DFT results

When MgSc2N (Pmmn) is calculated with DFT-r2SCAN (remark: the magnetic order is undecided), the net magnetic moment μ is 0.1 Bohr magnetons per atom.
When the (012) surface of Ni3PtSi4 (P21/m) (no spin) is calculated with DFT-r2SCAN, the γ_surf is 1.6 J/m2.
We ran an optimally tuned hybrid (PBE-based) on Cu3Er2RbS5 (Cmcm) (remark: 4f levels left out) and found that its excess of the minimum direct energy gap over Eg as predicted by the optimally tuned hybrid is 0.07 eV, its tuned short-range exact-exchange mixing parameter is 31.1 % and its spread of the Wannier function used for tuning is 2.29 Å².
When pseudobrookite-type magnesium dititanate is calculated with AMSET without the carriers' screening of phonons (r²SCAN's bands fitted to HSE06's, with spin-orbit coupling), the p-type carrier mobility at 300 K computed with AMSET is 34 cm² V⁻¹ s⁻¹, the maximum p-type power factor at 300 K from AMSET is 12.5 μW/(cm K²), the Seebeck coefficient calculated with AMSET at 300 K and a hole concentration of 10¹⁹ cm⁻³ is 356 uV/K, the peak p-type ZT at 300 K with an assumed lattice thermal conductivity is 0.25, the hole mobility μh at 300 K along the second-highest-mobility axis (AMSET) is 10 cm² V⁻¹ s⁻¹ and the 1/τ_POP (holes, pure crystal, 300 K) is 36.3 per ps.
When Ti8N5 (P-4m2) is calculated with DFT-r2SCAN, the rms Fermi velocity is 2.79 10⁵ m/s, the intraband plasma frequency for a-axis polarisation is 2.81 eV, the b-axis plasma frequency is 2.81 eV and the ħω_p,c is 2.87 eV.
When BaNaP (P-62m) is calculated with DFT-HSE06, the cell volume per atom is 28 Å^3/atom. In experiments on BaNaP (P-62m), the volume is 28.37 Å³/atom (diffraction).
We ran perturbation theory (r²SCAN) on Cd2MgTe3 (Imm2) (temperature: 600, bands: hse06, carriers: electrons, doping: 19) and found that its clamped-ion permittivity ε∞ used for AMSET transport calculations is 6.4.
We ran r²SCAN+U on FeMgGe2O6 (C2/c) (temperature: 300) and found that its Γ_4ph/Γ_total of heat-carrying phonons at 300 K (r2SCAN+U, BTE) is 4.4 % and its MFP above which phonons contribute half of κL at 300 K from the Boltzmann transport equation with r²SCAN+U is 57.1 nm.